{"formula": "SnSi3", "sg": "P3m1", "case": "on the lattice of GeSi3", "xc": "DFT (LDA)", "density of states within about 0.2 eV of the Fermi energy [states/eV per atom]": 0.120}
{"formula": "orthorhombic perovskite barium metatitanate", "case": "at 5 GPa", "xc": "rigid-ion Morse (force field)", "remark": "doubtful", "cell volume per atom [Å³/atom]": 12.5, "measured": "BaTiO3 (Amm2) at ambient pressure: volume = 12.87 Å³/atom (diffraction)"}
{"formula": "BaHfSi3O9", "sg": "P-6c2", "xc": "BLYP", "enthalpy of formation [eV per atom]": -3.14}
{"formula": "HfNbSe2Te2", "case": "sheet", "xc": "WC", "remark": "doubtful", "work function φ [eV]": 4.91}
{"formula": "ordered W0.75Mo0.25Se2", "sg": "P-6m2", "case": "under biaxial strain of -0.5% in the (0001) plane", "xc": "DFT-PBEsol", "electron band mass [m_0]": 0.45}
{"formula": "ordered Ag2Sb0.5As0.5", "sg": "P4mm", "case": "uniaxial strain ∥ [100]: -1.5%", "xc": "PET-OMat-S (machine-learned potential)", "strain energy [meV per atom]": 0.497, "uniaxial tensile stress (negative in compression) [GPa]": -0.503}
{"formula": "Ca2WTeO8", "sg": "I-4", "case": "under biaxial strain of -2% in the (100) plane", "xc": "DFT-PBEsol", "electron band mass [m_0]": 1.06}
{"formula": "gallium sesquiselenide", "sg": "P6_122", "case": "at 6 GPa", "xc": "DFT-PBEsol", "electron band mass [m_0]": 0.34}
{"formula": "HfV5CN5", "sg": "P3m1", "case": "under biaxial strain of -1.2% in the (0001) plane", "xc": "DFT-PBE", "calculated energy band gap [eV]": 0.00}
{"formula": "iron trichloride", "sg": "P6_3/mcm", "xc": "DFT (r2SCAN)", "remark": "doubtful: it includes the strain energy of another functional's geometry", "enthalpy of formation [eV per atom]": -0.85, "measured": "FeCl3 (R-3): formation enthalpy = -400 kJ/mol (298 K)"}
{"formula": "ordered Hf0.5Ti0.5O2", "sg": "I4_1/a", "xc": "HSEsol", "calculated E_g (direct) [eV]": 5.056}
{"formula": "AlIn3SbP3", "sg": "R3m", "xc": "MACE-MPA-0 (machine-learned potential)", "G_Hill [GPa]": 27.24, "Young's modulus (Voigt–Reuss–Hill average) [GPa]": 71.64, "second-order elastic constant C11 [GPa]": 107.5, "second-order elastic constant C12 [GPa]": 45.45, "second-order elastic constant C13 [GPa]": 39.62, "second-order elastic constant C33 [GPa]": 115.9}
{"formula": "rock salt zirconium(III) nitride", "sg": "Fm-3m", "case": "+2% biaxial strain parallel to (001), zero out-of-plane strain", "xc": "DFT (LDA)", "softest optical mode frequency at q = 0 (negative if unstable) [cm-1]": 462.0}
{"formula": "RhCo3", "sg": "Cmmm", "case": "under biaxial strain of -0.8% in the (010) plane", "xc": "DFT-PBEsol", "calculated energy band gap [eV]": 0.00}
{"formula": "barium yttrium tantalate", "sg": "P4/mmm", "case": "uniaxial strain ∥ [110]: +1%", "xc": "DFT-PBEsol", "electron band mass [m_0]": 0.62}
{"formula": "TiTa3NbC5", "sg": "Imm2", "case": "uniaxial strain ∥ [001]: -0.75%", "xc": "PET-OMAD-S (machine-learned potential)", "cell volume per atom [Å³/atom]": 10.7}
{"formula": "α-quartz-type ferric orthophosphate", "sg": "P3_121", "xc": "DFT (r2SCAN)", "remark": "not the ground state", "magnetic moment per atom [μB/atom]": 0.83}
{"formula": "PbSrTi2O6", "sg": "P4/mmm", "case": "at 5 GPa", "xc": "hybrid DFT (HSE06)", "calculated energy band gap [eV]": 2.66, "measured": "Pb0.5Sr0.5TiO3 (alloy): optical gap = 3.55 eV (film)"}
{"formula": "PdCoOSe", "sg": "R3m", "xc": "DFT-PBEsol", "enthalpy of formation [eV per atom]": -0.34}
{"formula": "Hf2GeO6", "sg": "Immm", "xc": "hybrid DFT (HSE06)", "calculated E_g (direct) [eV]": 2.567}
{"formula": "Li2BiNbO6", "sg": "R-3", "xc": "GW (G₀W₀@PBE)", "calculated energy band gap [eV]": 2.26}
{"formula": "CuAu-ordered GaAlN2", "sg": "P-4m2", "xc": "PET-OMat-S (machine-learned potential)", "incompressibility [GPa]": 180}
{"formula": "ordered AuAl1.25Ga0.75", "sg": "P-42m", "xc": "DFT-PBEsol", "remark": "doubtful: it includes the strain energy of another functional's geometry", "enthalpy of formation [eV per atom]": -0.38}
{"formula": "CdAl2HfO6", "sg": "P-3m1", "case": "under biaxial strain of +3% in the (0001) plane", "xc": "DFT (LDA)", "calculated energy band gap [eV]": 1.77}
{"formula": "Mn3CoNi4", "sg": "Cmmm", "case": "+1.6% biaxial strain in the (001) plane", "xc": "DFT-PBE", "cell length a [Å]": 5.381, "b [Å]": 13.77, "c-axis lattice parameter [Å]": 2.630, "density ρ [g/cm³]": 7.814, "average nearest-neighbor distance [Å]": 2.528, "minimum first-shell coordination distance d_min of Co [Å]": 2.512}
{"formula": "alpha-GeTe", "sg": "R3m", "xc": "HSE06@PBE", "calculated E_g (direct) [eV]": 0.742}
{"formula": "Ge2SSe", "case": "sheet", "xc": "DFT (r2SCAN)", "remark": "doubtful: it relaxed to a cell whose proportions differ from the given one's by over 8%; without LO-TO splitting", "highest-frequency Γ mode without LO–TO splitting [cm-1]": 325}
{"formula": "stannic selenide", "case": "sheet, ΔL/L_0 = +2.4% along the in-plane direction orthogonal to a shortest lattice vector, other dimensions clamped", "xc": "DFT-PBE", "electron affinity χ [eV]": 5.37}
{"formula": "In3P2Sb", "sg": "P3m1", "xc": "r2SCAN+D3(BJ)", "cell volume per atom [Å³/atom]": 28.3}
{"formula": "BaCd2P2", "sg": "P-3m1", "xc": "RPBE+D3", "calculated energy band gap [eV]": 0.85, "measured": "band gap = 1.46 eV (powder, photoluminescence)"}
{"formula": "LiBi", "sg": "P4/mmm", "case": "uniaxial [100] strain of +2.4%, laterally clamped", "xc": "DFT-PBEsol", "softest optical mode frequency at q = 0 (negative if unstable) [cm-1]": 183.6}
{"formula": "ScGaO3", "sg": "R3c", "xc": "DFT-PBE", "remark": "doubtful", "electron band mass [m_0]": 0.47}